DFT-PBEsol gives Ni6Fe5Si (space group C2/m, no. 12) a net magnetic moment μ of 1.24 μ_B/atom.
GFN1-xTB (tight binding) gives Si2C3 (space group Imma, no. 74) (+0.8% (010) biaxial strain) a volume per atom of 11.4 Å³ per atom.
r2SCAN-L gives GaZn2Zr (space group P63/mmc, no. 194) (at the lattice parameters of ZrCu2Ga) a calculated band gap of 0.00 eV.
DFT-r2SCAN gives Ga2AlZn3Au6Sr3 (space group F222, no. 22) (-1.5% biaxial strain parallel to (010), zero out-of-plane strain) an average DOS within approximately ±0.4 eV of the Fermi level of 0.430 states/eV per atom.
rSCAN gives CoMn2Cr (space group Fm-3m, no. 225) (remark: doubtful: the run may have ended in a false, metastable or unconverged electronic or spin state) an average DOS within approximately ±0.2 eV of the Fermi level of 1.140 states/eV per atom, an average Fermi velocity of 1.941 10⁵ m/s, a spin polarization around the Fermi energy of 62.81 % and a largest on-site spin moment of 3.390 μB.
r2SCAN+rVV10 predicts that Lu (space group P63/mmc) (+1.5% uniaxial strain along [11-20], other dimensions held) has an average DOS within approximately ±0.2 eV of the Fermi level of 1.654 states/eV per atom and an average Fermi velocity of 3.027 10⁵ m/s.
rVV10 predicts that C13H6Cl2N3O2 (space group P21/c) has a volume per atom of 11.8 Å³ per atom. Experiment gives C13H6Cl2N3O2 (P21/c) a volume of 12.42 Å³/atom (293 K, diffraction).
DFT-r2SCAN predicts that MnPdP (space group P-62m) (remark: not the ground state) has a net magnetic moment μ of 1.32 μ_B/atom.